Calculated properties

PBEsol predicts that LiSnBr3 (space group No. 11) ([100], [010] shear strain component = +1.12%) has a calculated band gap of 2.34 eV.

r²SCAN predicts that SrMg2N2 (space group No. 164) has a lattice constant a of 3.610 Å, a lattice constant c of 6.348 Å, a density of 3.806 g/cm³, a mean distance to the nearest neighbour of 2.276 Å, a shortest distance from N to its first shell of neighbours of 2.159 Å and a longest distance from N to its first shell of neighbours of 2.216 Å. In experiments on SrMg2N2 (P-3m1), a = 3.622, c = 6.359 Å.

PBEsol gives YAgSeTe (space group No. 166) a formation energy of -1.05 eV/atom.

LDA gives Zr2InAl (space group No. 123) (+1% biaxial strain in (100), no Poisson relaxation) a density of states within about 0.2 eV of the Fermi level of 0.725 states/eV per atom, a mean Fermi velocity of 3.905 10⁵ m/s, an energy relative to the unstrained cell of 3.165 meV/atom and a mean in-plane stress, positive in tension of 2.532 GPa.

PBEsol predicts that YSi (space group P21/m) has an elastic Debye temperature of 463.2 K.

r²SCAN gives rhombohedral lanthanum ferrite (uniaxial strain ∥ [0001]: -3%) a spin polarisation near the Fermi level of -15.72 %, a largest spin moment on one atom of 3.986 μB, an energy relative to the unstrained cell of 8.353 meV/atom and a uniaxial stress, positive in tension of -7.006 GPa. When unstrained LaFeO3 (orthorhombic perovskite, Pnma) is measured, the ordered moment is 4.6 μB (for Fe).

PET-MAD-S 1.6+D3(BJ) (machine-learned potential) predicts that TiSnS4 (space group I-4) has an elastic constant C44 of 20.36 GPa, a Poisson's ratio (Hill average) of 0.239, a longitudinal speed of sound in a polycrystal of 3.429 km/s, a transverse speed of sound in a polycrystal of 2.007 km/s and an elastic Debye temperature of 224.6 K.

r²SCAN gives RbNaZn2As2 (space group No. 164) a lattice constant a of 4.195 Å, a lattice constant c of 9.745 Å, a density of 4.350 g/cm³ and a mean distance to the nearest neighbour of 2.753 Å.